First-principles data

| Crystal | Space group | System | Theory | Remark | Result | measured |
|---|---|---|---|---|---|---|
| LaYCu2Te4 | P-3m1 | - | HSEsol | - | computed smallest valence-to-conduction band separation at the same k-point 1.19 eV; crystallographic density D_x 6.31 g/cm3 | - |
| NaCrSe₂ | Fd3̄m | - | DFT (PBE) | - | computed smallest valence-to-conduction band separation at the same k-point 0.87 eV | - |
| He₂NiO₂ | R3̄m | - | r2SCAN+rVV10 | - | computed smallest valence-to-conduction band separation at the same k-point 1.71 eV | - |
| ZnMn₃CrS₅ | C2 | - | r2SCAN meta-GGA | - | computed smallest valence-to-conduction band separation at the same k-point 0.69 eV | - |
| Bi₂ThO₄F₂ | I4/mmm | - | r2SCAN meta-GGA | - | computed smallest valence-to-conduction band separation at the same k-point 3.68 eV | - |
| Cs₃W₂Cl₉ | R3m | - | r2SCAN+U | - | computed smallest valence-to-conduction band separation at the same k-point 4.10 eV | - |
| ClOF | Cc | - | HSE06 hybrid DFT | - | computed smallest valence-to-conduction band separation at the same k-point 3.37 eV | - |
| ZnFe₃O₆ | R3 | - | r2SCAN meta-GGA | - | computed smallest valence-to-conduction band separation at the same k-point 0.60 eV | - |
| Cs₂MgH₄ | I4/mmm | - | HSE06 hybrid DFT | - | computed smallest valence-to-conduction band separation at the same k-point 2.62 eV | - |
| LiInTe₂ | I4/mcm | - | r2SCAN meta-GGA | - | computed smallest valence-to-conduction band separation at the same k-point 1.02 eV | LiInTe2 (tetragonal, I-42d): band gap = 1.5 eV (direct) |
| KSrTaO₄ | P3m1 | - | HSE06 hybrid DFT | - | computed smallest valence-to-conduction band separation at the same k-point 5.34 eV; crystallographic density D_x 4.75 g/cm3 | - |
| Ra₂AcSbO₆ | R3̄ | - | HSE06 hybrid DFT | - | computed smallest valence-to-conduction band separation at the same k-point 5.16 eV | - |
| K3Fe3Cl13 | P2 | - | r2SCAN+rVV10 | - | computed smallest valence-to-conduction band separation at the same k-point 1.46 eV | - |
| OsTcCl₆ | P3̄1m | - | r2SCAN+rVV10 | - | computed smallest valence-to-conduction band separation at the same k-point 0.19 eV | - |
| VTcF6 | C2/m | - | r2SCAN+U | - | computed smallest valence-to-conduction band separation at the same k-point 0.83 eV | - |
| CaGa₂O₄ | Fd3̄m | ISPIN = 1 | r2SCAN meta-GGA | - | computed smallest valence-to-conduction band separation at the same k-point 3.59 eV | - |
| AgAuS | I4₁/amd | - | HSE06 hybrid DFT | - | computed smallest valence-to-conduction band separation at the same k-point 2.70 eV | - |
| P₂O₂F₄ | Cc | - | r2SCAN+D4 | - | computed smallest valence-to-conduction band separation at the same k-point 6.01 eV | - |
| SmCuS₂ | P2₁/c | - | r2SCAN+rVV10 | 4f levels left out | computed smallest valence-to-conduction band separation at the same k-point 1.39 eV | - |
| LaCrO3 | Pnma | - | DFT (PBE) | - | computed smallest valence-to-conduction band separation at the same k-point 1.48 eV | optical gap = 3.4 eV (orthorhombic, optical measurement) |
| HoOF | P6₃mc | - | r2SCAN+rVV10 | 4f levels left out | computed smallest valence-to-conduction band separation at the same k-point 5.75 eV | - |
| ThOTe | P4/nmm | - | HSE06 hybrid DFT | - | computed smallest valence-to-conduction band separation at the same k-point 1.42 eV | optical gap = 1.45 eV (at an unstated temperature, by optical absorption, on a single crystal) |
| LiCuMn₂O₆ | R3 | - | r2SCAN meta-GGA | - | computed smallest valence-to-conduction band separation at the same k-point 0.89 eV | - |
| KPrSiSe₄ | P2₁ | - | HSE06 hybrid DFT | 4f levels left out | computed smallest valence-to-conduction band separation at the same k-point 3.11 eV | - |
| LiAgSe | Fddd | - | HSE06 hybrid DFT | - | computed smallest valence-to-conduction band separation at the same k-point 1.35 eV | - |
| SnCl₂ | Pm | - | r2SCAN+rVV10 | - | computed smallest valence-to-conduction band separation at the same k-point 3.09 eV | SnCl2 (Pnma): band gap = 3.9 eV |
| BaLa₂Se₄ | C2/m | - | HSEsol | - | computed smallest valence-to-conduction band separation at the same k-point 2.79 eV; crystallographic density D_x 4.82 g/cm3; formation energy ΔE_cp relative to the most competing phases 70 meV per atom | - |
| Rb2Mn3F12 | R-3m | - | r2SCAN+U | - | computed smallest valence-to-conduction band separation at the same k-point 1.82 eV | - |
| WTeO₆ | R3̄ | - | HSE06 hybrid DFT | - | computed smallest valence-to-conduction band separation at the same k-point 3.93 eV | - |
| CsTl4I5 | P4/mmm | - | HSE06 hybrid DFT | - | computed smallest valence-to-conduction band separation at the same k-point 2.78 eV | - |
| Rb2Hg3Te4 | Ibam | - | HSE06 hybrid DFT | - | computed smallest valence-to-conduction band separation at the same k-point 1.98 eV | - |
| KMnCl2F2 | C2/m | - | HSE06 hybrid DFT | - | computed smallest valence-to-conduction band separation at the same k-point 3.25 eV | - |